Simulation summary

Crystal & Symmetry & Case & Functional & Remark & Volume per atom [Å³ per atom] & measured \\
\hline
MgCdPbZnSe$_4$ & I-4, No. 82 & uniaxial [110] strain of +2% & r2SCAN & - & 28.7 & - \\
Cu3P & P6322 & - & MACE-MPA-0 (machine-learned potential) & - & 14.2 & Cu3P (P63cm): volume 12.48 Å³/atom (diffraction) \\
alpha-titanium & P6$_3$/mmc, No. 194 & biaxially strained by +1.5% in the (10-10) plane & spline MEAM (force field) & - & 17.7 & unstrained Ti (P63/mmc): volume 17.66 Å³/atom (diffraction) \\
ZrTa2C & P63/mmc & - & r2SCAN & - & 16.2 & - \\
Cd$_4$HgSSe$_4$ & R3m, No. 160 & biaxially strained by -0.8% in the (0001) plane & HSE06 & - & 28.1 & - \\
BaCaS2 & R-3m & - & r2SCAN & - & 27.9 & - \\
CrF$_6$ (chromium(VI) fluoride) & R-3, No. 148 & pressure: 2 GPa & LDA & - & 10.3 & - \\
NaC (disodium acetylide) & P-62m, No. 189 & - & PBEsol & - & 16.1 & NaC (I41/acd): volume 18.12 Å³/atom (diffraction) \\
Hf$_3$TaN$_4$ & P-6m2, No. 187 & - & MACE-MPA-0 (machine-learned potential) & - & 11.4 & - \\
KNbO3 & Amm2 & +1.6% biaxial strain in the (010) plane & PBEsol & - & 13.1 & unstrained KNbO3 (Amm2): volume 12.94 Å³/atom (diffraction) \\
Pd$_2$PtTe$_3$Se$_3$ & R3, No. 146 & - & TM & - & 21.9 & - \\
InGa$_7$Se$_6$S$_2$ & P3m1, No. 156 & - & MACE-MPA-0+D3(BJ) (machine-learned potential) & - & 24.6 & - \\
2H-tungsten(IV) selenide & P6$_3$/mmc, No. 194 & pressure: 1.5 GPa & rev-vdW-DF2 & - & 20.0 & WSe2 (P63/mmc) at ambient pressure: volume 20.15 Å³/atom (diffraction) \\
CdAuSn & F-43m, No. 216 & - & GAM & - & 26.5 & - \\
ScAlN$_2$ & R-3m, No. 166 & - & PBEsol & - & 9.7 & - \\
La$_2$Br$_4$ICl & Amm2, No. 38 & pressure: 2 GPa & r2SCAN & - & 30.2 & - \\
SrNiCu$_2$ & R3m, No. 160 & - & HSE06 & - & 19.6 & - \\
Mg$_3$Cu$_2$In & P4/mmm, No. 123 & - & PBEsol & - & 17.5 & - \\
In$_3$AlP$_3$Sb & Pmm2, No. 25 & biaxially strained by +3% in the (100) plane & vdW-DF2 & - & 30.6 & - \\
NbAl$_2$Mn$_3$ & P4/mmm, No. 123 & - & HISS & - & 16.6 & - \\
PtAl$_4$Si & P4/mmm, No. 123 & - & rev-vdW-DF2 & - & 17.6 & - \\
CaAgSbO$_4$ & I-4, No. 82 & - & MACE-MPA-0 (machine-learned potential) & doubtful: it relaxed to a cell whose proportions differ from the given one's by over 8% & 20.8 & - \\
Ti$_3$TaGe$_2$ & P-3m1, No. 164 & - & PBEsol & - & 15.5 & - \\
Cs$_3$Au$_2$Br & Immm, No. 71 & - & LDA & - & 42.0 & - \\
BiSAt & P2$_1$/m, No. 11 & uniaxial [100] strain of +3% & r2SCAN+D3(BJ) & - & 37.0 & - \\
MnNiIrPt & Pmmm & - & PBEsol & - & 12.9 & - \\
CsRbLi2Se2 & P4mm & - & OFR2 & - & 27.0 & - \\
cubic titanium disulphide & - & - & GFN1-xTB (tight binding) & - & 18.8 & TiS2 (C2/m): volume 39.12 Å³/atom (diffraction) \\
Ga$_2$AlN$_3$ & P3m1, No. 156 & pressure: 5 GPa & MS-PBEl & - & 10.9 & - \\
CdZn$_3$S$_4$ & Amm2, No. 38 & - & r2SCAN & - & 20.9 & - \\
MgSiP2 & Cm & - & HSE06 & - & 20.9 & MgSiP2 (I-42d): volume 20.65 Å³/atom (diffraction) \\
MgHgO$_2$ & R-3m, No. 166 & - & r2SCAN & - & 13.4 & - \\